First-principles data

A neutral arsenic monovacancy (next to 2 Al and 2 In) in In<sub>3</sub>Ga<sub>2</sub>Al<sub>2</sub>As<sub>7</sub> (I-4m2, no. 119) (28-atom supercell, elemental reference states) was studied in DFT-r2SCAN, where its defect formation energy equals 3.36 eV.

Within DFT-PBEsol, TaCo<sub>2</sub>NiSi<sub>5</sub> (P3m1, no. 156) is found to have a stiffness matrix element C33 of 306.4 GPa, a stiffness matrix element C44 of 59.70 GPa, a polycrystalline Poisson's ratio ν (Hill average) of 0.325, a speed of sound (longitudinal, polycrystalline) of 6.506 km s⁻¹, a transverse sound velocity v<sub>t</sub> of the polycrystalline aggregate of 3.311 km s⁻¹ and a θ<sub>D</sub> from elastic constants of 465.4 K.

CsPdO<sub>6</sub>I (P312, no. 149) was studied in DFT-r2SCAN, where its conduction-band effective mass equals 2.12 mₑ.

Within r²SCAN+rVV10+SOC, a neutral tin monovacancy (site 1 of 3) in Zr<sub>2</sub>Sn<sub>3</sub>S<sub>3</sub>Se<sub>7</sub> (P1, no. 1) (30-atom supercell, elemental reference states) (remark: doubtful: it includes the strain energy of another functional's geometry) is found to have a defect formation energy of 4.48 eV.

Within PET-OMat-S (machine-learned potential), Sc<sub>3</sub>AgIn<sub>2</sub> (P-3m1, no. 164) is found to have a stiffness matrix element C44 of 23.58 GPa, a polycrystalline Poisson's ratio ν (Hill average) of 0.338, a speed of sound (longitudinal, polycrystalline) of 4.182 km s⁻¹, a transverse sound velocity v<sub>t</sub> of the polycrystalline aggregate of 2.070 km s⁻¹ and a θ<sub>D</sub> from elastic constants of 247.0 K.

Within DFT-PBEsol, a slab cut parallel to the (100) plane of LaIrSn<sub>3</sub> (thickness: approx. 10 Å, indexing: ordered cell, substitution: Ge for outermost Sn) is found to have a calculated energy band gap of 0.00 eV.

A (010)-oriented surface of nickel tungsten oxide (NiWO<sub>4</sub>) (P2<sub>1</sub>/c, no. 14) (4.7 Å slab) was studied in DFT-PBEsol, where its magnetization M equals 0.33 μB/atom.

Experimentally, Fe2B (I4/mcm) has an ordered moment of 1.9 μB (tetragonal CuAl2-type, for Fe). Within MS-PBEl, CuAl2-type iron hemiboride is found to have a near-Fermi-level density of states (DOS, window half-width ≈ 0.4 eV) of 0.537 states/eV per atom, a degree of spin polarisation around E<sub>F</sub> of -26.70 % and a highest spin magnetic moment among all atomic sites of 2.273 μ_B.

Li substituting for Ag (next to 9 Ag and 1 Sc) in ScAg5 (P4/mmm) (1 in 20) was studied in r²SCAN+SOC, where its near-Fermi-level density of states (DOS, window half-width ≈ 0.4 eV) equals 0.415 states/eV per atom.

Within DFT-HSE06, ordered GaP<sub>0.5</sub>Sb<sub>0.5</sub> (P3m1, no. 156) is found to have a calculated energy band gap of 0.00 eV.

In the lab, undoped In2S3 (β, I41/amd) shows a band gap of 2.0 eV. Selenium at the sulfur position (site 1 of 3) in diindium trisulfide (In<sub>2</sub>S<sub>3</sub>) (P-1, no. 2) (1/18 substitution) was studied in HISS, where its calculated largest gap near E<sub>F</sub> equals 2.549 eV and its calculated HOMO-LUMO gap equals 2.549 eV.

the CrSnO<sub>4</sub>(100) surface (I-4m2, no. 119) (5.7 Å slab) was studied in HISS, where its magnetization M equals 0.33 μB/atom.